Computed values

rutile tin dioxide
functional: PET-OMat-S (machine-learned potential)
average volume per atom: 12.6 Å3/atom
expt.: volume 11.92 Å³/atom (diffraction)

Nb$_{2}$TaK$_{3}$O$_{9}$ (Cmmm)
functional: DFT-PBEsol
m$_{e}$*: 0.39 m_0

Ag$_{3}$Au (R$\bar{3}$m)
functional: DFT-PBEsol
unit-cell parameter a: 2.873 angstrom
lattice parameter c: 28.04 angstrom
mass density: 12.94 g/cm^3
mean NN distance: 2.858 angstrom
minimum distance from Au to any other atom: 2.873 angstrom

HfTaN2 (P4/mmm)
functional: PW91
N(E) within ~0.2 eV of E$_{F}$: 0.388 states/eV per atom
mean Fermi velocity ⟨v$_{F}$⟩: 9.329 10⁵ m/s

Al$_{2}$Ba (Fd$\bar{3}$m)
functional: DFT (r2SCAN)
bulk modulus B$_{0}$: 44 GPa

thallium tetrachlorozincate (Tl$_{2}$ZnCl$_{4}$) (P2$_{1}$)
functional: DFT (LDA)
remark: doubtful: it relaxed to a cell whose proportions differ from the given one's by over 8%
m$_{h}$* (harmonic average over directions): 1.296 m_0

orthorhombic calcium chloride (Pnnm), -1% biaxial strain in the (100) plane
functional: DFT-PBEsol
calculated direct gap E$_{g}$,dir: 5.256 eV
expt.: unstrained CaCl2 (Pnnm): band gap 10.5 eV (single crystal, XPS and quantum yield)

AlBSb$_{2}$ (R3m)
functional: DFT (r2SCAN)
average volume per atom: 23.8 Å3/atom